Calculated properties

[PBEsol] ordered W0.5Mo0.5N(11-20) in P3m1, 5.8 Å slab: VBM depth below vacuum = 4.25 eV
[LDA] K2PtS2 in C2/m, Cu substituting for Pt (Cu(Pt)), substitution level 1/7: a = 7.749 Å, lattice parameter b = 9.151 Å, lattice parameter c = 3.569 Å, average nearest-neighbor distance at the 4-coordinate dopant site = 2.299 Å, relative change in volume per atom = -0.367 %
[r2SCAN] Fe2B in I4/mcm: density of states N(E) averaged over approximately E_F ± 0.2 eV = 0.489 states/eV per atom, spin polarisation near the Fermi level = -36.67 %, highest spin moment of any atom = 2.377 μ_B; vs expt.: ordered moment 1.9 μB (tetragonal CuAl2-type, for Fe)
[AM05] LiScS2 in P3m1, N substituting for S (site 6 of 6), 1 in 18 (remark: doubtful: the moment doesn't fit the electron count, so bands are partly filled on this k-mesh): net spin magnetization integrated over the cell = 0.748 μ_B, highest spin moment of any atom = 0.200 μ_B
[LDA] ordered PbTe0.5Se0.5 in P4/mmm (remark: doubtful: it includes the strain energy of another functional's geometry): ΔE_mix vs. Fm-3m PbSe and Fm-3m PbTe = 34.36 meV per atom
[r2SCAN] TiIn in Imma (remark: doubtful: it includes the strain energy of another functional's geometry): E_form = -0.17 eV/atom
[PBEsol] RhCd2 in P4/mmm, Pd substituting for Rh (Pd(Rh)), 25% Pd doping, -0.8% biaxial strain in the (001) plane: a = 4.480 Å, lattice parameter c = 3.022 Å, average nearest-neighbor distance at the 10-coordinate dopant site = 2.774 Å, relative change in volume per atom = 0.158 %
[PBE] SnSi2(11-20) in P3m1, H-terminated 4.1 Å slab: EA = 3.05 eV